| crystal | space group | case | functional | remark | result | experiment |
|---|---|---|---|---|---|---|
| TeO<sub>2</sub> (tellurium dioxide) | P2<sub>1</sub>2<sub>1</sub>2<sub>1</sub>, #19 | - | HSEsol | - | theoretical minimum vertical gap between the valence and conduction bands 4.47 eV; calculated density 5.79 g cm⁻³; signed distance to the hull of all other phases (positive above) 5 meV per atom | TeO2 (alpha-TeO2 (paratellurite), P41212): smallest direct gap 3.79 eV (powder, diffuse reflectance spectroscopy); TeO2 (tetragonal, P41212): density 6.018 g/cm³ (298 K, X-ray density) |
| PdTe<sub>5</sub> | P-3m1, #164 | - | r2SCAN meta-GGA | - | magnetic moment 0.00 μB per atom | - |
| Sc<sub>3</sub>MgIn | Cmcm, #63 | - | r²SCAN+rVV10 | - | calculated density 3.98 g cm⁻³; signed distance to the hull of all other phases (positive above) 19 meV per atom; E<sub>coh</sub> per atom 3.71 eV/atom; DOS at the Fermi level 0.65 per eV per atom | - |
| LaScGe | I4/mmm, #139 | - | r2SCAN meta-GGA | - | calculated density 5.45 g cm⁻³; signed distance to the hull of all other phases (positive above) -33 meV per atom; DOS at the Fermi level 0.51 per eV per atom | - |
| KTa<sub>2</sub>Te<sub>4</sub> | C2/m, #12 | - | r2SCAN meta-GGA | - | V/N 30.3 Å3/atom | - |
| W<sub>8</sub>Cr | I4/mmm, #139 | dilute Mn dopant | r2SCAN meta-GGA | - | dilute heat of solution of Mn 0.13 eV; Mn solution enthalpy at saturation 0.13 eV; lattice volume change per dissolved manganese atom 1.3 Å3 | - |
| MgIn<sub>2</sub>O<sub>4</sub> (magnesium indium oxide) | P4<sub>1</sub>22, #91 | - | HSE06 hybrid DFT | - | theoretical minimum vertical gap between the valence and conduction bands 3.07 eV | - |
| PrAlO3 | R-3c | - | r²SCAN+rVV10 | - | G 125 GPa; Young's modulus of elasticity 313 GPa | - |
| (CS<sub>2</sub>)(S<sub>12</sub>) | R-3m, #166 | (01-11) face | r²SCAN+rVV10 | - | γ<sub>surf</sub> 0.15 J m-2 | - |
| NiSc<sub>4</sub>O<sub>8</sub> (131) | Cmmm, #65 | spin-unpolarized | r²SCAN+U+rVV10 | perhaps lowered by a distortion | γ<sub>surf</sub> 1.00 J m-2 | - |
| CaGaN (110) | P4/nmm, #129 | - | r2SCAN meta-GGA | - | γ<sub>surf</sub> 0.63 J m-2 | - |
| Zn<sub>2</sub>TiON<sub>2</sub> | Cmc2<sub>1</sub>, #36 | - | r2SCAN meta-GGA | - | enthalpy of formation -1.24 eV/atom | - |
| Zr<sub>3</sub>Ga<sub>3</sub>Al | Cmcm, #63 | - | r2SCAN meta-GGA | - | average vacancy-set energy 2.32 eV | - |
| ZrOTe (001) | P4/nmm, #129 | - | HSE06, as a correction to r²SCAN+rVV10 | - | ionization potential from the HSE06 hybrid functional 5.43 eV; HSE06 electron affinity 4.26 eV | - |
| Zr<sub>5</sub>N<sub>6</sub> (131) | C2/m, #12 | - | DFT-LDA | - | γ<sub>surf</sub> 1.47 J m-2 | - |
| Sc2TaB6 | P6/mmm | - | r²SCAN+rVV10 | - | V/N 9.5 Å3/atom | - |
| Mg<sub>8</sub>HgCd<sub>3</sub>S<sub>12</sub> | P1, #1 | - | r²SCANh | - | theoretical electronic band gap 3.33 eV | - |
| GeS<sub>2</sub> (germanium disulfide) | I-42d, #122 | Pd at an interstitial site | the study of a defect (r²SCAN, against HSE06's band edges) | - | mid-gap defect formation energy in the most favourable chemical-potential limit 1.37 eV; formation energy of the interstitial with the Fermi level at midgap, referenced to the pure element 0.72 eV | - |
| Bi<sub>3</sub>Nb<sub>12</sub>WO<sub>36</sub> | P1, #1 | - | r2SCAN meta-GGA | - | V/N 12.9 Å3/atom | - |
| SbTeSe<sub>4</sub> (001) | P2/m, #10 | - | r²SCAN+rVV10 | - | work function 5.39 eV | - |
| PtICl (10-11) | R-3m, #166 | - | r²SCAN+rVV10 | - | E<sub>vac</sub> − E<sub>VBM</sub> 5.75 eV | - |
| Zr<sub>4</sub>CuGe | P4/mcc, #124 | - | r2SCAN meta-GGA | - | theoretical electronic band gap 0.00 eV | - |
| Zn<sub>2</sub>SeS | P-4m2, #115 | - | r²SCAN+rVV10 | - | G 32 GPa; Young's modulus of elasticity 85 GPa | - |
| Ba<sub>6</sub>TiNb<sub>4</sub>O<sub>18</sub> | R-3m, #166 | spin-unpolarized | r2SCAN meta-GGA | - | calculated density 6.22 g cm⁻³; E<sub>coh</sub> per atom 6.46 eV/atom | - |
| Cd<sub>3</sub>ZnSe<sub>4</sub> | P-43m, #215 | - | derived from HSE06, and from the study of doping limits (r²SCAN+rVV10, against HSE06's band edges) | - | Fermi energy range ΔE<sub>F</sub> between the two doping limits 2.58 eV | - |
| CrO<sub>2</sub> (chromium dioxide) | Pnma, #62 | - | r²SCAN+U | - | calculated density 4.47 g cm⁻³; signed distance to the hull of all other phases (positive above) 76 meV per atom; DOS at the Fermi level 0.14 per eV per atom | CrO2 (tetragonal, P42/mnm): density 4.89 g/cm³ (298 K) |
| LuCoIn<sub>4</sub>Sn | P4/mmm, #123 | - | r²SCAN+rVV10 | - | K<sub>0</sub> 74 GPa | - |
| PrAu9Zn3 | #12 | (001)-oriented surface | RPBE | - | E<sub>ads</sub>(H) from RPBE 0.16 eV | - |
| Dy<sub>2</sub>SeS | R-3m, #166 | - | r2SCAN meta-GGA | - | calculated density 8.13 g cm⁻³; signed distance to the hull of all other phases (positive above) -7 meV per atom; DOS at the Fermi level 0.31 per eV per atom | - |
| LiAgO (110) | I4/mmm, #139 | - | r²SCAN+rVV10 | - | EA (semi-local DFT) 2.90 eV; semilocal IP 4.39 eV | - |
| YRh<sub>4</sub>Ge<sub>6</sub> | I-42m, #121 | - | DFT-LDA | - | magnetic moment 0.00 μB per atom | - |
| Ba<sub>5</sub>(BO<sub>3</sub>)<sub>3</sub>(CN) | C222<sub>1</sub>, #20 | - | HSE06 hybrid DFT | - | theoretical electronic band gap 5.12 eV | - |